{"formula": "ZrTiVSi3", "sg": "Amm2", "case": "+2.25% shear strain between [001] and [010]", "xc": "r²SCAN", "mean nearest-neighbor separation [Å]": 2.613, "distance from zirconium to the closest atom in its first coordination shell [Å]": 2.751, "d_max from Zr to its first coordination shell [Å]": 2.915}
{"formula": "Al3N4Y", "sg": "Pm-3m", "xc": "PBE", "cell volume per atom [Å3/atom]": 11}
{"formula": "monoclinic Cr3Se4", "sg": "C2/m", "case": "+2% uniaxial strain along [010]", "xc": "LDA", "net magnetic moment μ [μB per atom]": 1.4}
{"formula": "Cd3Hg3S3Se2Te", "sg": "P31m", "xc": "PBEsol", "a [Å]": 7.416, "length of lattice vector c [Å]": 6.995, "crystallographic density D_x [g/cc]": 6.583, "mean nearest-neighbor separation [Å]": 2.578}
{"formula": "Cu2O3Zn", "sg": "P4/nmm", "xc": "rev-vdW-DF2", "crystallographic density D_x [g/cc]": 5.308, "mean nearest-neighbor separation [Å]": 1.966, "a [Å]": 3.879, "length of lattice vector c [Å]": 10.00, "avg. NN distance at the Cu site (4 neighbors) [Å]": 1.956}
{"formula": "AuBi3Ga2", "sg": "P6/mmm", "xc": "PET-OMAD-S (machine-learned potential)", "cell volume per atom [Å3/atom]": 25}
{"formula": "LaO6Pb2Ta", "sg": "C2/m", "case": "ε_biax = +3% in the (001) plane", "xc": "PBEsol", "harmonic mean of the directional hole effective masses [m₀]": 0.763, "elastic strain energy [meV/atom]": 9.958, "mean biaxial stress (tension positive) [GPa]": 3.380}
{"formula": "ordered Ge0.5Si2.5N4", "sg": "Pm", "case": "ε_biax = -3% in the (001) plane", "xc": "PBEsol", "cell volume per atom [Å3/atom]": 10}
{"formula": "ordered AlSb0.75P0.25", "sg": "Amm2", "case": "Imm2 configuration", "xc": "SevenNet-0 (machine-learned potential)", "cell volume per atom [Å3/atom]": 27}
{"formula": "N3Ta2Zr", "sg": "P-6m2", "xc": "PET-OMat-S (machine-learned potential)", "bulk modulus [GPa]": 275}
{"formula": "CIn2O", "sg": "P4/mmm", "case": "ε_biax = -1% in the (001) plane", "xc": "PBE+D4", "average Fermi velocity [10⁵ m/s]": 8.101}
{"formula": "Br2CuHg", "sg": "P-4m2", "xc": "RPBE+D3", "calculated energy band gap [eV]": 0.0}
{"formula": "Co2CrFe2Ni7", "sg": "P-4m2", "xc": "MEAM (force field)", "Hill shear modulus [GPa]": 82.27, "E_VRH [GPa]": 215.7, "elastic stiffness c11 [GPa]": 270.3, "elastic stiffness c12 [GPa]": 152.0, "elastic stiffness c13 [GPa]": 150.4, "elastic stiffness c33 [GPa]": 262.6}
{"formula": "NbO6Rb2Ta", "sg": "Pmm2", "xc": "r²SCAN", "electron effective mass m* [m₀]": 0.57}
{"formula": "SbSe4V", "case": "ultrathin sheet, uniaxially strained in-plane by -0.8%, normal to a shortest lattice vector", "xc": "PBEsol", "N(E) within ~0.2 eV of E_F [states/eV per atom]": 0.508, "largest local spin magnetic moment μ_spin [Bohr magnetons]": 0.220, "elastic strain energy [meV/atom]": 0.181, "in-plane uniaxial stress (+ tensile, − compressive) [N/m]": -0.403}
{"formula": "As2Mn2Sr", "sg": "P-3m1", "xc": "r²SCAN", "remark": "not the ground state", "N(E) within ~0.2 eV of E_F [states/eV per atom]": 0.828, "spin polarisation in the vicinity of the Fermi level [%]": -39.92, "largest local spin magnetic moment μ_spin [Bohr magnetons]": 3.206, "lab value": "As2Mn2Sr (trigonal CaAl2Si2-type, P-3m1): ordered moment = 3.6 μB (for Mn, neutron diffraction)"}
{"formula": "AuBi2Ni", "sg": "P-3m1", "xc": "vdW-DF-C09", "frequency of the lowest Γ-point optical mode (negative values denote imaginary frequencies) [cm⁻¹]": 78.40}
{"formula": "BaHf2O6Sr", "sg": "Fm-3m", "case": "ε_biax = -3.6% in the (001) plane, all other strains zero", "xc": "HSE06@PBE", "calculated energy band gap [eV]": 5.5}
{"formula": "HfTiN2", "sg": "C2", "case": "+2.4% biaxial strain in the (001) plane, other dimensions held", "xc": "PBEsol", "remark": "doubtful", "elastic strain energy [meV/atom]": 23.13}
{"formula": "AgAs2", "sg": "I4/mmm", "xc": "LDA", "remark": "doubtful: it includes the strain energy of another functional's geometry", "total energy with respect to the Pnnm structure [meV/atom]": 49.93}
{"formula": "Ag2CuSn", "sg": "P3m1", "xc": "RPBE", "calculated energy band gap [eV]": 0.0}
{"formula": "ordered Sc0.8Al0.2N", "sg": "Immm", "case": "ε_biax = +1.5% in the (001) plane", "xc": "r²SCAN", "cell volume per atom [Å3/atom]": 11}
{"formula": "mohite (Cu2S3Sn)", "case": "ε_biax = -2.4% in the (001) plane", "xc": "r²SCAN", "d_max from Cu to its first coordination shell [Å]": 2.300, "strain component in the direction normal to (001) [%]": 1.892}
{"formula": "Al3InN4", "sg": "Cmmm", "xc": "TPSS", "calculated minimum direct band gap [eV]": 3.659}